Formula  Symmetry  System  experiment  Method  Remark  Calculated minimum direct energy gap [eV]
Pt4SSe4Te3  Pm  sheet, 1 layer  -  HSE06+D3(BJ)  -  1.294
MgPb4S4Se(100) surface  Imm2, orthorhombic  4.1 Å film  -  HSE06  -  2.492
KYO2  P63/mmc, hexagonal  -  -  HSE06  -  5.714
Ba2TlPCl2(11-20) surface  P-6m2, hexagonal  8.9 Å film  -  PBE0@PBE  -  1.902
AlBAs2  R3m  -  -  HSE06  -  1.403
Bi2Sb2Se3Te3  P2/m, monoclinic  -  -  HISS+SOC  doubtful: the gap is so narrow that the bands may be crossed or inverted  0.151
Ga2BP3(11-20) surface  P3m1, trigonal  3.6 Å film  -  HSE06  -  2.571
strontium iodide  R-3m, rhombohedral  -  -  evGW0@r2SCAN  -  6.218
ScIn3GaN5  R3m, rhombohedral  -  -  GGA-PBEsol  -  0.464
MgBe2P2  P-3m1  -  -  GW (G₀W₀@PBEsol)  -  3.358
Mg2Sn2GeO8(100) surface  C2/m, monoclinic  10.0 Å film  -  HSE06  -  4.472
SrAuAs(11-20) surface  P-6m2, hexagonal  8.8 Å film  -  HSE06  -  0.384
ScAgP2Se6  P-31c, trigonal  -  -  HISS  -  3.001
FrLi2As  -  (010) surface slab, about 14 Å thick (on the ordered crystal's own axes), with Na for the outermost Li  -  HSE06  -  0.626
FrNaH2(100) surface  P4/nmm, tetragonal  13.5 Å film  -  r²SCAN  -  3.076
K4InBr5  I4/m, tetragonal  -  -  r2SCAN+D4  -  3.350
rock-salt lithium iodide(110) surface  -  4.2 Å film  bulk LiI (Fm-3m): band gap 6.4 eV  HSE06  -  4.840
Sr3CoC3N3(0001) surface  P63/m, hexagonal  10.7 Å film  -  GGA-PBEsol  -  0.636
Mg2Pb3S3Se2  R3m, rhombohedral  -  -  HSE06  -  1.389
BeHg4Te5  -  (010) film, about 9 Å thick (on the ordered crystal's own axes), with S for the outermost Te  -  GAM  -  0.640
Ba2CN2Br2  C2/m  (010) surface, 11.5 Å film  -  HSE06  -  4.037
RhAsTe(010) surface  P21/c, monoclinic  6.2 Å film  -  HSE06  -  0.704
Cd4ZnS4Te(100) surface  I-4m2, tetragonal  8.3 Å film  -  BEEF-vdW  -  1.003
MgCu2Se2  -  (11-20) surface slab, about 8 Å thick (on the ordered crystal's own axes)  -  HSE06  -  1.746